{"formula": "PdSr₃Ba", "sg": "No. 107", "xc": "optB88-vdW", "mean density of states in a window of roughly ±0.2 eV centred on EF [states/eV per atom]": 0.629}
{"formula": "ordered Mg₀.₅Hg₀.₅Se", "sg": "No. 31", "xc": "PET-OMAD-S (machine-learned potential)", "mean atomic volume [A^3/atom]": 25.1}
{"formula": "Ti2S2SeTe", "sg": "P3m1", "xc": "DFT (LDA)", "remark": "without LO-TO splitting", "highest optical phonon frequency at Γ [cm^-1]": 380}
{"formula": "ZnLaPO", "sg": "No. 129", "xc": "DFT (r2SCAN)", "mass density [g/cm³]": 5.760, "mean NN distance [angstrom]": 2.421, "unit-cell parameter a [angstrom]": 4.027, "unit-cell parameter c [angstrom]": 8.932, "mean bond length between the La site and its 4 nearest neighbours [angstrom]": 2.366, "observed": "a = 4.04, c = 8.91 Å"}
{"formula": "ordered Sb₂S₀.₅Se₁.₅Te", "sg": "No. 160", "xc": "r2SCAN+D3(BJ)", "harmonic average of the effective mass of holes over crystal directions [m_0]": 0.528}
{"formula": "InNi₆Ta", "sg": "No. 123", "xc": "PBEsol+DMFT", "largest persistent d-electron local moment in the paramagnet [μB]": 0.039, "largest unscreened (instantaneous) d-shell local moment [μB]": 1.030, "quasiparticle mass renormalization": 1.271}
{"formula": "SnO₂ (tin dioxide)", "sg": "No. 61", "case": "biaxially strained by +0.5% in the (001) plane", "xc": "CAM-B3LYP", "remark": "doubtful: this method may have relaxed the cell to another structure than the given one; without LO-TO splitting", "highest optical phonon frequency at Γ [cm^-1]": 746, "observed": "unstrained SnO2 (rutile, P42/mnm): highest zone-centre phonon 782 cm⁻¹ (single crystal, B2g)"}
{"formula": "MnS₂ (manganese disulfide)", "sg": "No. 166", "case": "biaxially strained by +3.6% in the (0001) plane", "xc": "r2SCAN+rVV10", "unit-cell parameter a [angstrom]": 3.471, "unit-cell parameter c [angstrom]": 18.22, "mass density [g/cm³]": 3.119, "mean NN distance [angstrom]": 2.369, "min. S–1NN distance [angstrom]": 2.369, "maximum first-shell S–neighbour separation r_max [angstrom]": 2.369, "observed": "unstrained MnS2 (hauerite, Pa-3): density 3.46 g/cm³ (from specific gravity)"}
{"formula": "TiZr₂SSe₅", "sg": "No. 8", "xc": "r2SCAN+D3(BJ)", "heat of formation [eV per atom]": -1.52}
{"formula": "H₅NCl₂", "sg": "No. 44", "case": "at 8 GPa", "xc": "HSE06+D3", "calculated band gap [eV]": 7.70}
{"formula": "NiHfP", "sg": "No. 187", "xc": "PET-OMat-S (machine-learned potential)", "mean atomic volume [A^3/atom]": 14.5}
{"formula": "RbNbO₃ (rubidium niobate)", "sg": "No. 160", "case": "keeping the KNbO₃ lattice", "xc": "DFT-PBEsol", "lowest q = 0 optical phonon frequency ν_opt (minus sign if imaginary) [cm^-1]": 165.7, "orientationally averaged electronic relative permittivity εr,∞": 5.808, "long-wavelength refractive index n∞ averaged over polarisation directions": 2.410, "extraordinary minus ordinary refractive index": -0.083}